First-principles data

RhPt₂Cu₄Ni [I4/mmm, tetragonal], -1% equibiaxial strain in (001) | DFT (PBEsol) | density of states within about 0.2 eV of the Fermi level: 1.373 states/eV per atom | energy relative to the unstrained cell: 1.482 meV/atom | mean in-plane stress, positive in tension: -1.825 GPa
NiSbSn [R-3m] | DFT-LDA | density of states within about 0.2 eV of the Fermi level: 0.526 states/eV per atom
CTi2 [P-3m1], on the lattice of CV2 | r2SCAN+SOC | density of states within about 0.2 eV of the Fermi level: 0.542 states/eV per atom
PtPdPb₄ [P4/mmm, tetragonal] | DFT (PBEsol) | density of states within about 0.2 eV of the Fermi level: 0.507 states/eV per atom
Ti2GaC MAX phase [P63/mmc], +3% biaxial strain in the (11-20) plane | vdW-DF3-opt2 | density of states within about 0.2 eV of the Fermi level: 0.361 states/eV per atom
Ca₃Ag₂Ga [P4/mmm, tetragonal] | DFT (PBEsol) | density of states within about 0.2 eV of the Fermi level: 0.609 states/eV per atom
Zr4N3O [Cmmm] | r2SCAN meta-GGA | density of states within about 0.2 eV of the Fermi level: 0.347 states/eV per atom
hexagonal iron germanide | rMS-RPBEl | density of states within about 0.2 eV of the Fermi level: 0.641 states/eV per atom | spin polarisation near the Fermi level: -40.11 % | largest spin moment on one atom: 1.501 μB [experiment: ordered moment 1.5 μB (B35-type hexagonal kagome (CoSn type), single crystal, for Fe, neutron scattering)]
Sr₃PtAl₂InSi₂ [Amm2, orthorhombic] | DFT (PBEsol) | density of states within about 0.2 eV of the Fermi level: 0.415 states/eV per atom
Al₂Pt [Cmc2₁, orthorhombic] | DFT (PBEsol) | density of states within about 0.2 eV of the Fermi level: 0.274 states/eV per atom
SnGe₈C [R3m, rhombohedral] | v2-sregTM (remark: doubtful: the k-mesh, or the interpolation on it, may be too coarse) | density of states within about 0.2 eV of the Fermi level: 0.090 states/eV per atom
Ti₆ZnSn [P4/mmm, tetragonal], -1.5% equibiaxial strain in (001) | SOGGA (remark: doubtful: the average over energy may be far from the value at the Fermi level itself, and can even change the other way) | density of states within about 0.2 eV of the Fermi level: 1.048 states/eV per atom
RbNa₂P [R3m, rhombohedral], lattice fixed to that of CsNa₂P | DFT-LDA | density of states within about 0.2 eV of the Fermi level: 0.243 states/eV per atom | mean Fermi velocity: 1.357 10⁵ m/s
NiAgBi₄ [P4/mmm, tetragonal] | DFT-LDA | density of states within about 0.2 eV of the Fermi level: 0.413 states/eV per atom
1T-titanium diselenide, ε_[11̄00] = -0.75%, uniaxial | rev-vdW-DF2 | density of states within about 0.2 eV of the Fermi level: 0.333 states/eV per atom | mean Fermi velocity: 3.828 10⁵ m/s | energy relative to the unstrained cell: 0.457 meV/atom | uniaxial stress, positive in tension: -0.755 GPa
MnCoPtAu6 [Cm] | r2SCAN+rVV10 | density of states within about 0.2 eV of the Fermi level: 0.370 states/eV per atom | spin polarisation near the Fermi level: -25.59 % | largest spin moment on one atom: 4.336 μB